DFT results

compound; symmetry; functional; volume per atom [Å³/atom]; experimental value
trimagnesium diphosphide; Pn-3m, #224; LDA; 21; volume = 20.75 Å³/atom (diffraction)